Computed values

PBEsol run on Cu5Ga in Cmmm, under biaxial strain of -1% in the (001) plane finished: V/N = 11.7 Å³/atom
PET-OMAD-S (machine-learned potential) run on Ti2MoPd3Ge3 in Amm2 finished: V/N = 15.1 Å³/atom
rigid-ion Morse (force field) run on zirconium germanate in I41/amd, under biaxial strain of +1% in the (001) plane finished: V/N = 12.0 Å³/atom; vs expt.: unstrained ZrGeO4 (I41/a): volume 10.41 Å³/atom (diffraction)
r2SCAN run on HfSnGe2O8 in Pmmm finished: V/N = 10.8 Å³/atom
r2SCAN run on MgZrGa6 in P4/mmm finished: V/N = 17.2 Å³/atom
PBEsol run on Zr2N2S in P-3m1, -1.6% uniaxial strain along [0001] finished: V/N = 14.1 Å³/atom; vs expt.: unstrained Zr2N2S (P-3m1): volume 14.43 Å³/atom (diffraction)
HISS run on titanium trialuminide in P4/mmm finished: V/N = 16.2 Å³/atom
SCAN+rVV10 run on ZrSnS2Te2 in P3m1, uniaxial strain ε = +1.5% along [11-20] finished: V/N = 27.4 Å³/atom
LDA run on delafossite copper indium oxide finished: V/N = 13.4 Å³/atom; vs expt.: volume 13.60 Å³/atom (diffraction)
HSE06 run on Ba2Al3GaO8 in P1 finished: V/N = 15.2 Å³/atom
r2SCAN run on beta-gallium(III) oxide, P = 5 GPa finished: V/N = 10.3 Å³/atom; vs expt.: Ga2O3 (C2/m) at ambient pressure: volume 10.44 Å³/atom (273 K, diffraction)
r2SCAN+SOC run on HfTaV in Imma finished: V/N = 18.0 Å³/atom
r2SCAN run on OsRuFe2P8 in C2/m, uniaxial strain ε = +2% along [001] finished: V/N = 13.9 Å³/atom
r2SCAN run on caesium dichlorobromide in R-3m finished: V/N = 33.6 Å³/atom
HSE06 run on ordered Si0.5Ge0.125Sn0.375 in Pmm2, under biaxial strain of +0.8% in the (010) plane finished: V/N = 25.7 Å³/atom
HSE06 run on antifluorite dimagnesium carbide, under biaxial strain of +1.5% in the (001) plane finished: V/N = 13.6 Å³/atom